First-principles data

Calculations on cubic lead titanate with GGA-PBE yield a compression modulus of 181 GPa. When PbTiO3 (tetragonal perovskite, P4mm) is measured, the bulk modulus is 88 GPa (single crystal, Brillouin light scattering). Calculations on NaLiTa2O6 [Pmm2] with SevenNet-0+D3(BJ) (machine-learned potential) yield a compression modulus of 167 GPa. Calculations on HgZnSSe [R3m] with PET-OMAD-S (machine-learned potential) yield a compression modulus of 59 GPa. With MACE-MPA-0 (machine-learned potential), we obtain for Cs3Sr [Pm-3m] a compression modulus of 3 GPa. Calculations on TiCo6Sn3Si3 [P3m1] with PET-OMat-S (machine-learned potential) yield a compression modulus of 159 GPa. Calculations on AlN [F-43m] with PET-OMAD-S (machine-learned potential) yield a compression modulus of 194 GPa. As measured, AlN (hexagonal, P63mc) has a bulk modulus of 207.9 GPa. Calculations on KTlI2 [P-3m1] with SevenNet-l3i5 (machine-learned potential) yield a compression modulus of 13 GPa. Calculations on Co [Fm-3m] with revPBE yield a compression modulus of 186 GPa. Measurements on it find a bulk modulus of 182 GPa (300 K).